calomel (HgCl): calculated and measured properties

### Lattice constant c
| source | value | notes |
|---|---|---|
| PBE0 | 11.03 Å | calculated |
| B3LYP | 11.14 Å | calculated |
| rVV10 | 11.17 Å | calculated |
| r2SCANh | 11.02 Å | calculated |
| GGA-PBEsol | 10.93 Å | calculated |
| HSEsol | 10.95 Å | calculated |
| GGA-PBE | 11.05 Å | calculated |
| HSE | 11.02 Å | calculated |
| LDA | 10.85 Å | calculated |
| BLYP | 11.2 Å | calculated |
| r²SCAN | 11.03 Å | calculated |
| AM05 | 10.91 Å | calculated |
| MS2 | 10.98 Å | calculated |
| vdW-DF-cx | 10.99 Å | calculated |
| measured | 10.905 Å | calomel |
| measured | 10.906 Å | calomel |
| measured | 10.91 Å | HgCl type |
| measured | 11 Å | tetragonal |

### Formation energy
| source | value | notes |
|---|---|---|
| r2SCAN, corrected for spin-orbit coupling | -0.705 eV/atom | calculated |
| r²SCAN | -0.711 eV/atom | calculated |
| revTPSS | -0.527 eV/atom | calculated |
| r2SCAN+D3 | -0.739 eV/atom | calculated |
| GGA-PBE | -0.59 eV/atom | calculated |
| rVV10 | -0.653 eV/atom | calculated |
| PBE0 | -0.674 eV/atom | calculated |
| PBEsol+D3(BJ) | -0.628 eV/atom | calculated |
| BLYP | -0.464 eV/atom | calculated |
| SCAN | -0.686 eV/atom | calculated |
| HSE | -0.67 eV/atom | calculated |
| LAK | -0.696 eV/atom | calculated |
| GGA-PBEsol | -0.581 eV/atom | calculated |
| SevenNet-0+D3(BJ) (machine-learned potential) | -0.662 eV/atom | calculated |
| measured | -265.22 kJ/mol for Hg2Cl2, or -0.68721 eV/atom | formation enthalpy, 298 K |
| measured | -265.2 kJ/mol for Hg2Cl2, or -0.6872 eV/atom | formation enthalpy, compiled standard thermodynamic table |

### Volume
| source | value | notes |
|---|---|---|
| HSE | 30.74 Å³/atom | calculated |
| r²SCAN | 28.23 Å³/atom | calculated |
| r2SCAN+D3(BJ) | 27.24 Å³/atom | calculated |
| vdW-DF2 | 31.2 Å³/atom | calculated |
| GGA-PBEsol | 27.03 Å³/atom | calculated |
| B3LYP | 33.54 Å³/atom | calculated |
| revTPSS | 28.84 Å³/atom | calculated |
| GGA-PBE | 31.46 Å³/atom | calculated |
| rVV10 | 27.8 Å³/atom | calculated |
| LAK | 29.4 Å³/atom | calculated |
| optB88-vdW | 28.03 Å³/atom | calculated |
| HSE06+D3 | 27.05 Å³/atom | calculated |
| LDA | 25.03 Å³/atom | calculated |
| AM05 | 29.85 Å³/atom | calculated |
| measured | 27.35 Å³/atom | diffraction |

### C33
| source | value | notes |
|---|---|---|
| r2SCAN+rVV10 | 85.98 GPa | calculated |
| rev-vdW-DF2 | 76.33 GPa | calculated |
| LDA | 85.27 GPa | calculated |
| measured | 80.4 GPa | - |
| measured | 80.1 GPa | Brillouin scattering |